Formula	Symmetry	System	Functional	Result	observed
orthorhombic AsGaY₂	Cmcm	(010) surface plane	r2SCAN meta-GGA	E_vac − EF 3.6 eV	-
monoclinic BPt₈Si₂	C2/m	(110) surface plane	r2SCAN meta-GGA	E_vac − EF 5.0 eV	-
MgZn3O4	Cm	-	strained cells' stresses (r2SCAN+rVV10)	longitudinal elastic constant cl (input to AMSET) 203 GPa	-
Sr3Ir2Sn2	Pbcm	-	r2SCAN+rVV10	formation energy -0.6 eV atom⁻¹	-
Ga4Al2O9	C2/m	-	HSE06 hybrid DFT	net spin moment 0.0 μB/atom	-
rhombohedral magnesium carbodiimide (MgCN₂)	R3̄m	-	DD-RSH-CAM	calculated bandgap energy 6.7 eV	-
tetragonal CdGeNa₂O₄	I4̄	-	r2SCAN meta-GGA	optical dielectric constant 3.02; wavenumber of the lowest optical phonon at the Γ point 127 cm^-1; maximum phonon frequency ω_max at Γ (with NAC) 762 cm^-1; mean infrared-active phonon frequency 228 cm^-1	-
monoclinic BMnO₃	C2/c	-	r2SCAN with the gap of HSE06, with independent particles	imaginary refractive index k of the film at 193 nm 0.85; Re(ñ) of the film at 193 nm 2.20	-
rhombohedral yttrium(II) oxide (YO)	R3̄m	-	isotropic Eliashberg theory in r2SCAN	Tc from the isotropic Eliashberg equations using r2SCAN with any SOC correction applied 0.0 K	-
trigonal Al₂Zn	P3̄m1	-	r2SCAN+D4	formation energy 0.0 eV atom⁻¹	-
Ba8In2Ga	C2/m	-	r2SCAN meta-GGA	formation energy -0.3 eV atom⁻¹	-
α-quartz-type ferric orthophosphate	P3₁21	-	r2SCAN+U	volume per atom 14 A^3/atom	volume 13.66 Å³/atom (293 K, diffraction)